First-principles data

Task: estimate the DFT-PBEsol result for a neutral molybdenum vacancy (V_Mo) (site 2 of 2) in trigonal TaMoCN (P3m1, No. 156) (32 atoms per supercell, pure elements as reference).
Answer: formation energy E_f 4.02 eV

Q: What does DFT (r2SCAN) give for the (110) surface plane of tetragonal CaLa5 (P4/mmm, No. 123) (film thickness 5.1 Å)?
A: The average nearest-neighbor distance is 3.494 Å, the geometric slab thickness excluding atomic radii is 2.933 Å and the minimum atomic pair distance r_min is 3.287 Å.

Q: What does GAM give for an arsenic dopant on a tellurium site (As_Te) (site 3 of 3) in a sheet of Sb4STe5 (1 in every 10 substituted) (remark: doubtful)?
A: The substitution energy E_sub is 0.99 eV.

Task: estimate the LDA+U result for Sr2CuB2O6 (P21/c).
Answer: highest spin magnetic moment among all atomic sites 0.607 μB

Task: estimate the PET-MAD-S 1.6 (machine-learned potential) result for a 2D form of Al2TeSe.
Answer: enthalpy of mixing from the two-dimensional end members AlTe and AlSe of the same structure type 15.39 meV/atom

Q: What does DFT-PBEsol give for rhombohedral SrTiO3 (R3m, No. 160)?
A: The electron effective mass m* is 0.61 m₀.
As measured, SrTiO3 (Pm-3m) has an electron mass of 1.5 mₑ (a cyclotron mass, at a low temperature, by quantum oscillations, on electron-doped single crystals).

Q: What does DFT (r2SCAN) give for a neutral sulfur vacancy (V_S) (site 4 of 4) in monoclinic Bi5S7 (C2/m, No. 12) (36-atom supercell)?
A: The DOS near EF (about ±0.4 eV) is 0.067 states/eV per atom.

Task: estimate the HISS result for the (100) surface plane of orthorhombic Ta2NbWRu2 (Cmmm, No. 65) (film thickness 4.4 Å) (remark: doubtful: it includes the strain energy of another functional's geometry).
Answer: surface formation energy 2.92 J/m2

Q: What does DFT (r2SCAN) give for Ni6TiSi3Ge (Amm2)?
A: The average distance from Si to its 6 nearest neighbors is 2.299 Å.

Q: What does BEEF-vdW give for the (001) surface plane of orthorhombic LuSn2 (Cmcm, No. 63) (film thickness 10.6 Å)?
A: The work function is 4.09 eV.

Q: What does PET-MAD-S 1.6 (machine-learned potential) give for the (100) surface of In3GaAs2Sb2 (C2/m) (20.1 Å film)?
A: The surface formation energy is 0.66 J/m2.

Task: estimate the r2SCAN+D3(BJ) result for a 2D form of monoclinic Hf2VTe6 (C2/m, No. 12) (1 ML).
Answer: computed bandgap energy 0.00 eV

Q: What does DFT (LDA) give for CaB2GeO6 (R-3)?
A: The computed width of the largest electronic gap close to EF is 4.631 eV and the computed highest occupied to lowest unoccupied eigenvalue gap is 4.631 eV.

Task: estimate the hybrid DFT (HSE06) result for the (11-20) surface of KBiSe2 (R3m) (4.2 Å film).
Answer: computed bandgap energy 2.92 eV
In the lab, bulk KBiSe2 (R-3m) shows a band gap of 1.09 eV (powder, diffuse reflectance).

Q: What does r2SCAN+rVV10 give for a neutral palladium vacancy (V_Pd) (next to 6 Ag and 6 Pd) in tetragonal Pd5Ag4 (I4/mmm, No. 139) (supercell of 27 atoms, under silver-rich conditions)?
A: The formation energy E_f is 1.27 eV.

Q: What does r2SCAN+D3(BJ) give for a 2D form of monoclinic ZrSn2S4Se2 (C2/m, No. 12) (2-layer-thick film)?
A: The computed bandgap energy is 0.93 eV.

Q: What does DFT-PBEsol give for a manganese dopant on a zinc site (Mn_Zn) in wurtzite-derived ZnSiN2 (1 in every 8 substituted)?
A: The computed width of the largest electronic gap close to EF is 1.994 eV and the computed highest occupied to lowest unoccupied eigenvalue gap is 1.994 eV.

Task: estimate the r2SCAN+D3(BJ) result for a sheet of YSiTe3 (P-31m) (2 layers).
Answer: mh* (harmonic average over directions) 0.266 m₀

Q: What does DFT (LDA) give for the (110) surface plane of tetragonal Y4ScCu5 (P4/mmm, No. 123) (film thickness 4.8 Å)?
A: The work function is 3.37 eV.

Task: estimate the MS0 result for tetragonal Ca2MgGa3Al4 (P-4m2, No. 115).
Answer: DOS near EF (about ±0.4 eV) 0.268 states/eV per atom

Q: What does DFT (r2SCAN) give for neutral antisite cobalt on the vanadium sublattice (Co_V) (next to 1 Co and 13 V) in tetragonal V8Co (I4/mmm, No. 139) (27-atom supercell)?
A: The average nearest-neighbor outward relaxation at the defect site is -0.018 Å and the largest displacement of a host atom is 0.032 Å.

Q: What does RS-DDH give for monoclinic CaH4SeO6 (C2/c, No. 15)?
A: The computed width of the largest electronic gap close to EF is 8.163 eV and the computed highest occupied to lowest unoccupied eigenvalue gap is 8.163 eV.

Q: What does vdW-DF-C09 give for a (001)-cut slab of RuFeIr3 (around 10 Å in thickness, indices relative to the ordered structure's axes)?
A: The DOS near EF (about ±0.2 eV) is 1.151 states/eV per atom, the spin polarisation of the electronic states near the Fermi level is 3.74 % and the highest spin magnetic moment among all atomic sites is 1.995 μB.

Q: What does B3LYP give for cubic IrAs3 (Im-3, No. 204)?
A: The computed width of the largest electronic gap close to EF is 1.071 eV and the computed highest occupied to lowest unoccupied eigenvalue gap is 1.071 eV.

Task: estimate the WC result for the (100) surface plane of tetragonal BeCd3Te4 (I-42m, No. 121) (film thickness 9.4 Å).
Answer: electron affinity 4.66 eV

Task: estimate the PET-OMAD-S (machine-learned potential) result for neutral argon in an interstitial position (Ar_i) in tetragonal Ga2GeBi (I-42d, No. 122) (32 atoms per supercell, pure elements as reference).
Answer: formation energy E_f 0.91 eV

Q: What does DFT-PBEsol give for a cadmium dopant on an aluminum site (Cd_Al) in tetragonal Co2NiAl (P4/mmm, No. 123) (1 in every 8 substituted)?
A: The DOS near EF (about ±0.4 eV) is 1.176 states/eV per atom, the spin polarisation of the electronic states near the Fermi level is -64.40 %, the total spin magnetic moment of the cell is 23.45 μB and the highest spin magnetic moment among all atomic sites is 1.412 μB.

Task: estimate the hybrid DFT (HSE06) result for a lithium dopant on a copper site (Li_Cu) (site 1 of 2) in orthorhombic BaCu3O4 (Cmmm, No. 65) (Li doping level: 8.33%) (remark: doubtful).
Answer: computed width of the largest electronic gap close to EF 1.902 eV, computed highest occupied to lowest unoccupied eigenvalue gap 0.000 eV, total spin magnetic moment of the cell 4 μB and highest spin magnetic moment among all atomic sites 0.636 μB

Task: estimate the DFT (LDA) result for the (11-20) surface plane of trigonal Zr2Ni4ZnAl (P-3m1, No. 164) (film thickness 10.1 Å).
Answer: work function 4.50 eV

Task: estimate the TM result for a neutral Bi-on-Ag antisite (4-fold site) in Ba2YAg3Bi4 (P-4m2) (30-atom cell).
Answer: DOS near EF (about ±0.4 eV) 0.345 states/eV per atom

Q: What does DFT (LDA) give for a neutral yttrium vacancy (V_Y) (4-fold site) in monoclinic Y4RuIr (C2/c, No. 15) (24 atoms per supercell, pure elements as reference) (remark: doubtful: it includes the strain energy of another functional's geometry)?
A: The formation energy E_f is 2.89 eV.

Task: estimate the r2SCAN+D3(BJ)-ATM result for Re substituting for Hg in Cu2HgSiS4 (Pmn21) (1 in 4) (remark: doubtful: it includes the strain energy of another functional's geometry).
Answer: substitution energy E_sub 2.93 eV